PBEsol predicts that Li4GeO4 (P-1, No. 2) (-1% biaxial strain parallel to (001)) has a distance from germanium to the furthest atom in its first coordination sphere of 1.784 Å and a strain perpendicular to the (001) plane of 0.626 %.
PBE predicts that TiSi (Cmmm) (started as Cmmm) has a D(E) averaged from about 0.2 eV below to about 0.2 eV above E_F of 0.564 states/eV per atom.
PBEsol gives MnVO2S2 (Pm, No. 6) (under 4 GPa) an average volume per atom of 12.2 Å^3/atom.
GFN1-xTB (tight binding) gives Si an average volume per atom of 22.0 Å^3/atom. In the lab, Si (Fd-3m) shows a volume of 20.02 Å³/atom (diffraction).
PBEsol gives RuPd2Co3Si3 (Amm2, No. 38) a formation energy of -0.49 eV/atom.
WC predicts that scheelite-type AgReO4 (+2.4% biaxial strain parallel to (100)) has an energy difference ΔE with respect to the unstrained lattice of 3.576 meV per atom and an average in-plane stress (σ_xx + σ_yy)/2 (tensile > 0) of 1.556 GPa.
LAK gives Cr2O3 (R-3c, No. 167) a largest single-site spin moment (m_max) of 2.768 Bohr magnetons. In experiments on it, the ordered moment is 2.76 μB (corundum, for Cr, extrapolated to 0 K).
LDA gives a sheet of Sb2S3 (+4.8% uniaxial strain along a shortest lattice vector, other dimensions held) an energy difference ΔE with respect to the unstrained lattice of 14.74 meV per atom and a uniaxial stress as force per unit width (positive for tension) of 3.734 N/m.
MACE-MPA-0 (machine-learned potential) gives Ni2AuAg (Pmm2, No. 25) (-1% axial strain in the [100] direction) an energy difference ΔE with respect to the unstrained lattice of 0.624 meV per atom and a σ (uniaxial, tension positive) of -1.410 GPa.
PET-OMAD-S (machine-learned potential) gives Ti4V3N7 (C2/m) a bulk modulus B_0 of 273 GPa.
PET-OMAD-S+D3(BJ) (machine-learned potential) gives ordered W0.5Mo0.5S2 (P-6m2, No. 187) (+3% biaxial strain parallel to (0001), zero out-of-plane strain) an energy difference ΔE with respect to the unstrained lattice of 27.88 meV per atom and an average in-plane stress (σ_xx + σ_yy)/2 (tensile > 0) of 8.533 GPa.
PBE gives ordered Mg0.2Zn0.8Se0.6Te0.4 (R3m, No. 160) (remark: doubtful: it includes the strain energy of another functional's geometry) a formation energy of -0.63 eV/atom.
MACE-MPA-0 (machine-learned potential) gives corundum V2O3 (R-3c, No. 167) (-1.2% axial strain in the [0001] direction) (remark: doubtful: it relaxed to a cell whose proportions differ from the given one's by over 8%) an energy difference ΔE with respect to the unstrained lattice of 0.719 meV per atom and a σ (uniaxial, tension positive) of -1.783 GPa.
PBEsol gives ordered Sc0.5In0.5N (P-3m1, No. 164) a formation energy of -0.97 eV/atom.
LDA gives ordered MgS0.6Se0.2Te0.2 (Imm2, No. 44) a formation energy of -1.23 eV/atom.
PBEsol predicts that Mn2P (P-62m) (no spin) has an average volume per atom of 10.7 Å^3/atom. When Mn2P (P-62m) is measured, the volume is 12.26 Å³/atom (diffraction).